compound; space group; system; theory; remark; result; experimental value
Cu2ZnSiO4; P-3m1, no. 164; -; PBE; -; volume 11.1 Å³/atom; -
Bi2Se; P-3m1, no. 164; -; PBE+D3(BJ); -; volume 30.3 Å³/atom; -
Ge2PBr; -; nanosheet; MACE-MPA-0 (machine-learned potential); without LO-TO splitting; maximum zone-center phonon frequency (no LO-TO splitting) 355 cm^-1; -
Zn4VN4; P-43m, no. 215; -; MACE-MPA-0 (machine-learned potential); -; lowest optical phonon frequency at Γ (imaginary shown as negative) -38.71 cm^-1; -
In4TeSe2S; P3m1, no. 156; -; SevenNet-0+D3(BJ) (machine-learned potential); without LO-TO splitting; maximum zone-center phonon frequency (no LO-TO splitting) 249 cm^-1; -
cobalt monoselenide; Fm-3m, no. 225; external pressure of 3 GPa; PBEsol; -; volume 13.9 Å³/atom; CoSe (P63/mmc) at ambient pressure: volume = 15.12 Å³/atom (diffraction)
In3GaAl2P6; P3m1, no. 156; -; PBEsol+D3(BJ); -; directionally averaged hole effective mass (harmonic mean) 0.247 m_0; -
Ru2CoPtSi8; P2/m, no. 10; -; PET-OMat-S (machine-learned potential); without LO-TO splitting; maximum zone-center phonon frequency (no LO-TO splitting) 369 cm^-1; -